{"compound": "FeI2", "space_group": "P-3m1", "system": "-1.5% biaxial strain in the (0001) plane", "method": "rev-vdW-DF2", "unit cell dimension a [Å]": 3.900, "length of lattice vector c [Å]": 6.686, "ρ_calc [g/cm3]": 5.837, "mean nearest-neighbor separation [Å]": 2.787, "distance from iron to the closest atom in its first coordination shell [Å]": 2.787, "longest Fe–X distance (X = first-shell neighbor) [Å]": 2.787, "lab value": "unstrained FeI2 (CdI2 type, P-3m1): a = 4.04, c = 6.74 Å; unstrained FeI2 (P-3m1): density 5.32 g/cm³"}
{"compound": "Pb3ZrTi2O9", "space_group": "P4mm, #99", "system": "(001)-plane biaxial strain: -1%", "method": "DFT-PBEsol", "unit cell dimension a [Å]": 3.914, "length of lattice vector c [Å]": 12.87, "ρ_calc [g/cm3]": 8.026, "mean nearest-neighbor separation [Å]": 2.035, "distance from titanium to the closest atom in its first coordination shell [Å]": 1.765, "longest Ti–X distance (X = first-shell neighbor) [Å]": 1.980}
{"compound": "Sr2RuNbO6", "space_group": "P4/mmm", "system": "at 1.5 GPa", "method": "DFT-PBEsol", "unit cell dimension a [Å]": 5.591, "length of lattice vector c [Å]": 3.942, "ρ_calc [g/cm3]": 6.269, "mean nearest-neighbor separation [Å]": 2.125}
{"compound": "α-PbO", "space_group": "P4/nmm, #129", "system": "(001)-plane biaxial strain: -1.5%", "method": "PBE+D3(BJ)", "unit cell dimension a [Å]": 3.970, "length of lattice vector c [Å]": 5.084, "ρ_calc [g/cm3]": 9.248, "mean nearest-neighbor separation [Å]": 2.325, "distance from lead to the closest atom in its first coordination shell [Å]": 2.325, "longest Pb–X distance (X = first-shell neighbor) [Å]": 2.325, "lab value": "unstrained PbO (litharge (red, α, B10 type), P4/nmm): a = 3.947 Å; unstrained PbO (litharge (tetragonal), P4/nmm): density 9.3 g/cm³"}
{"compound": "Zr2TaMoC4", "space_group": "C2/m, #12", "system": "(100)-plane biaxial strain: +1.5%", "method": "DFT-r2SCAN", "unit cell dimension a [Å]": 10.61, "b-axis length [Å]": 3.259, "length of lattice vector c [Å]": 5.652, "ρ_calc [g/cm3]": 8.758, "mean nearest-neighbor separation [Å]": 2.266, "distance from carbon to the closest atom in its first coordination shell [Å]": 2.242}
{"compound": "MnFe2", "space_group": "C2/m, #12", "system": "under uniaxial strain of -2.4% in the [001] direction", "method": "DFT-PBEsol", "unit cell dimension a [Å]": 7.712, "b-axis length [Å]": 3.499, "length of lattice vector c [Å]": 2.403, "ρ_calc [g/cm3]": 8.916, "mean nearest-neighbor separation [Å]": 2.402, "distance from manganese to the closest atom in its first coordination shell [Å]": 2.403}
{"compound": "1T-HfS2", "space_group": "P-3m1, #164", "method": "PBE+D3(BJ)", "unit cell dimension a [Å]": 3.598, "length of lattice vector c [Å]": 5.758, "ρ_calc [g/cm3]": 6.240, "mean nearest-neighbor separation [Å]": 2.536, "lab value": "a = 3.63, c = 5.854 Å (1T), density 6.03 g/cm³"}
{"compound": "matlockite-type CaHBr", "system": "(001)-plane biaxial strain: +2%", "method": "PBE+D3(BJ)", "unit cell dimension a [Å]": 3.901, "length of lattice vector c [Å]": 7.441, "ρ_calc [g/cm3]": 3.549, "mean nearest-neighbor separation [Å]": 2.554, "distance from calcium to the closest atom in its first coordination shell [Å]": 2.317, "longest Ca–X distance (X = first-shell neighbor) [Å]": 2.317, "lab value": "unstrained CaHBr (P4/nmm): a = 3.858, c = 7.911 Å (diffraction); unstrained CaHBr (PbFCl type, P4/nmm): density 3.41 g/cm³"}
{"compound": "ordered Mg0.25Hg0.75S0.75Se0.25", "space_group": "Pm, #6", "system": "(001)-plane biaxial strain: -2%", "method": "DFT-PBE", "unit cell dimension a [Å]": 6.793, "b-axis length [Å]": 4.162, "length of lattice vector c [Å]": 7.468, "ρ_calc [g/cm3]": 6.301, "mean nearest-neighbor separation [Å]": 2.542, "distance from mercury to the closest atom in its first coordination shell [Å]": 2.566}
{"compound": "ordered AlSe0.5S0.5", "space_group": "P-6m2, #187", "system": "(0001)-plane biaxial strain: -1.2%", "method": "PBE+D3(BJ)", "unit cell dimension a [Å]": 3.593, "length of lattice vector c [Å]": 16.08, "ρ_calc [g/cm3]": 3.047, "mean nearest-neighbor separation [Å]": 2.370, "distance from sulfur to the closest atom in its first coordination shell [Å]": 2.324, "longest S–X distance (X = first-shell neighbor) [Å]": 2.324}
{"compound": "ordered In0.75Ga0.25P", "space_group": "P-43m, #215", "system": "(111)-plane biaxial strain: -2.4%", "method": "DFT-PBE", "unit cell dimension a [Å]": 5.777, "ρ_calc [g/cm3]": 4.638, "mean nearest-neighbor separation [Å]": 2.443, "distance from indium to the closest atom in its first coordination shell [Å]": 2.533, "longest In–X distance (X = first-shell neighbor) [Å]": 2.561, "lattice strain perpendicular to the (111) planes [%]": 1.319}
{"compound": "Pb3Zr2TiO9", "space_group": "Pm, #6", "system": "(010)-plane biaxial strain: -1.6%", "method": "DFT-r2SCAN", "unit cell dimension a [Å]": 4.175, "b-axis length [Å]": 4.122, "length of lattice vector c [Å]": 12.03, "ρ_calc [g/cm3]": 7.992, "mean nearest-neighbor separation [Å]": 2.053, "distance from zirconium to the closest atom in its first coordination shell [Å]": 1.987}
{"compound": "ZrTaSi2", "space_group": "P2_1/m, #11", "system": "under uniaxial strain of -2.4% in the [001] direction", "method": "DFT-PBEsol", "unit cell dimension a [Å]": 5.151, "b-axis length [Å]": 3.807, "length of lattice vector c [Å]": 6.494, "ρ_calc [g/cm3]": 8.567, "mean nearest-neighbor separation [Å]": 2.541, "distance from tantalum to the closest atom in its first coordination shell [Å]": 2.620}
{"compound": "B20 CoSi", "method": "DFT-PBE", "unit cell dimension a [Å]": 4.429, "ρ_calc [g/cm3]": 6.651, "mean nearest-neighbor separation [Å]": 2.316, "lab value": "a = 4.447 Å (FeSi type (B20), X-ray diffraction), density 6.506 g/cm³ (FeSi type)"}
{"compound": "CoPt2Ni", "space_group": "P3m1, #156", "system": "(0001)-plane biaxial strain: +3%", "method": "DFT-PBEsol", "unit cell dimension a [Å]": 2.744, "length of lattice vector c [Å]": 8.290, "ρ_calc [g/cm3]": 15.60, "mean nearest-neighbor separation [Å]": 2.495, "distance from platinum to the closest atom in its first coordination shell [Å]": 2.578, "longest Pt–X distance (X = first-shell neighbor) [Å]": 2.865}
{"compound": "TiMoTe4", "space_group": "P-6m2, #187", "method": "rVV10", "unit cell dimension a [Å]": 3.699, "length of lattice vector c [Å]": 13.96, "ρ_calc [g/cm3]": 6.567, "mean nearest-neighbor separation [Å]": 2.795, "distance from tellurium to the closest atom in its first coordination shell [Å]": 2.788, "longest Te–X distance (X = first-shell neighbor) [Å]": 2.802}
{"compound": "ordered Ga0.5Al0.5As0.5Sb0.5", "space_group": "R3m, #160", "method": "DFT-PBEsol", "unit cell dimension a [Å]": 4.172, "length of lattice vector c [Å]": 20.50, "ρ_calc [g/cm3]": 4.732, "mean nearest-neighbor separation [Å]": 2.508}
{"compound": "Si2GeO6", "space_group": "C2, #5", "system": "(010)-plane biaxial strain: -1.6%", "method": "DFT-PBE", "unit cell dimension a [Å]": 8.665, "b-axis length [Å]": 5.030, "length of lattice vector c [Å]": 5.483, "ρ_calc [g/cm3]": 3.124, "mean nearest-neighbor separation [Å]": 1.644, "distance from oxygen to the closest atom in its first coordination shell [Å]": 1.627}
{"compound": "BiInS2Te", "space_group": "Imm2", "method": "DFT-PBE", "unit cell dimension a [Å]": 7.643, "b-axis length [Å]": 8.056, "length of lattice vector c [Å]": 12.75, "ρ_calc [g/cm3]": 4.362, "mean nearest-neighbor separation [Å]": 2.642, "distance from sulfur to the closest atom in its first coordination shell [Å]": 2.537}
{"compound": "Ta5Ge3", "space_group": "I4/mcm, #140", "system": "(001)-plane biaxial strain: +0.5%", "method": "DFT-r2SCAN", "unit cell dimension a [Å]": 6.664, "length of lattice vector c [Å]": 11.98, "ρ_calc [g/cm3]": 14.02, "mean nearest-neighbor separation [Å]": 2.638, "distance from tantalum to the closest atom in its first coordination shell [Å]": 2.589, "longest Ta–X distance (X = first-shell neighbor) [Å]": 3.147, "lab value": "unstrained Ta5Ge3 (α, tetragonal, I4/mcm): a = 6.6, c = 12.01 Å"}
{"compound": "ordered Hf0.5Ti0.5O2", "space_group": "I-4m2, #119", "system": "(001)-plane biaxial strain: +2.4%", "method": "DFT (LDA)", "unit cell dimension a [Å]": 3.942, "length of lattice vector c [Å]": 9.653, "ρ_calc [g/cm3]": 6.427, "mean nearest-neighbor separation [Å]": 1.972, "distance from oxygen to the closest atom in its first coordination shell [Å]": 1.937, "longest O–X distance (X = first-shell neighbor) [Å]": 2.095, "lab value": "unstrained Hf0.5Ti0.5O2 (Pbcn): density 7.21 g/cm³"}
{"compound": "Sr3ZrTi2O9", "space_group": "P-3m1", "system": "+0.75% biaxial strain in the (11-20) plane", "method": "DFT-PBEsol", "unit cell dimension a [Å]": 5.638, "length of lattice vector c [Å]": 6.949, "ρ_calc [g/cm3]": 5.187, "mean nearest-neighbor separation [Å]": 2.121, "distance from strontium to the closest atom in its first coordination shell [Å]": 2.757, "longest Sr–X distance (X = first-shell neighbor) [Å]": 2.934}
{"compound": "ordered Hf0.5Ti0.5Si", "space_group": "Pmc2_1, #26", "method": "DFT (LDA)", "unit cell dimension a [Å]": 3.665, "b-axis length [Å]": 10.10, "length of lattice vector c [Å]": 6.632, "ρ_calc [g/cm3]": 7.644, "mean nearest-neighbor separation [Å]": 2.499, "distance from hafnium to the closest atom in its first coordination shell [Å]": 2.627}
{"compound": "RuAg", "space_group": "Cmmm, #65", "system": "pressurized to 6 GPa", "method": "DFT-PBEsol", "unit cell dimension a [Å]": 2.738, "b-axis length [Å]": 4.518, "length of lattice vector c [Å]": 4.747, "ρ_calc [g/cm3]": 11.81, "mean nearest-neighbor separation [Å]": 2.642, "distance from ruthenium to the closest atom in its first coordination shell [Å]": 2.642}
{"compound": "HfRhGe", "space_group": "P-62m, #189", "system": "(0001)-plane biaxial strain: +0.75%", "method": "DFT-r2SCAN", "unit cell dimension a [Å]": 6.621, "length of lattice vector c [Å]": 3.875, "ρ_calc [g/cm3]": 11.99, "mean nearest-neighbor separation [Å]": 2.612, "distance from germanium to the closest atom in its first coordination shell [Å]": 2.533, "longest Ge–X distance (X = first-shell neighbor) [Å]": 2.810, "lab value": "unstrained HfRhGe (P-62m): a = 6.591, c = 3.882 Å (X-ray powder diffraction)"}
{"compound": "YAlO3 perovskite", "system": "under uniaxial strain of -2% in the [001] direction", "method": "DFT-PBEsol", "unit cell dimension a [Å]": 5.362, "b-axis length [Å]": 7.409, "length of lattice vector c [Å]": 5.059, "ρ_calc [g/cm3]": 5.416, "mean nearest-neighbor separation [Å]": 1.962, "distance from yttrium to the closest atom in its first coordination shell [Å]": 2.225, "lab value": "YAlO3 (orthorhombic, Pnma): density 5.35 g/cm³ (single crystal, undoped); YAlO3 (perovskite, Pnma): a = 3.68 Å (pseudocubic one-formula cell, on the paper's own axes)"}
{"compound": "Os", "space_group": "P6_3/mmc, #194", "method": "DFT-PBEsol", "unit cell dimension a [Å]": 2.731, "length of lattice vector c [Å]": 4.305, "ρ_calc [g/cm3]": 22.71, "mean nearest-neighbor separation [Å]": 2.668, "lab value": "a = 2.735, c = 4.319 Å (hcp, 293 K), density 22.5 g/cm³ (hexagonal)"}
{"compound": "α-Si3N4", "space_group": "P31c", "system": "-2.25% biaxial strain in the (0001) plane", "method": "DFT-PBE", "unit cell dimension a [Å]": 7.634, "length of lattice vector c [Å]": 5.736, "ρ_calc [g/cm3]": 3.219, "mean nearest-neighbor separation [Å]": 1.722, "distance from silicon to the closest atom in its first coordination shell [Å]": 1.714, "longest Si–X distance (X = first-shell neighbor) [Å]": 1.750, "lab value": "unstrained Si3N4 (α, P31c): a = 7.752 Å (X-ray diffraction), density 3.19 g/cm³"}
{"compound": "GeSi3O8", "space_group": "C2/m", "system": "+2% uniaxial strain along [001]", "method": "DFT-PBEsol", "unit cell dimension a [Å]": 8.444, "b-axis length [Å]": 5.474, "length of lattice vector c [Å]": 4.355, "ρ_calc [g/cm3]": 4.700, "mean nearest-neighbor separation [Å]": 1.785, "distance from germanium to the closest atom in its first coordination shell [Å]": 1.867}
{"compound": "NiAs-type SnCu", "space_group": "P63/mmc", "system": "+1.5% uniaxial strain along [0001]", "method": "DFT-PBE", "unit cell dimension a [Å]": 4.187, "length of lattice vector c [Å]": 5.145, "ρ_calc [g/cm3]": 7.747, "mean nearest-neighbor separation [Å]": 2.655, "distance from tin to the closest atom in its first coordination shell [Å]": 2.738, "longest Sn–X distance (X = first-shell neighbor) [Å]": 2.738, "lab value": "unstrained SnCu (NiAs type (B8), P63/mmc): a = 4.2, c = 5.1 Å"}
{"compound": "Sr2LuNi3O8", "space_group": "P4/mmm, #123", "method": "PBE+U", "unit cell dimension a [Å]": 3.833, "length of lattice vector c [Å]": 11.39}
{"compound": "monoclinic InSe", "space_group": "C2/m, #12", "system": "(001)-plane biaxial strain: +1.2%", "method": "PBE+D3(BJ)", "unit cell dimension a [Å]": 12.04, "b-axis length [Å]": 4.190, "length of lattice vector c [Å]": 4.393, "ρ_calc [g/cm3]": 6.221, "mean nearest-neighbor separation [Å]": 2.692, "distance from indium to the closest atom in its first coordination shell [Å]": 2.692, "lab value": "unstrained InSe (phase not stated): density 5.55 g/cm³"}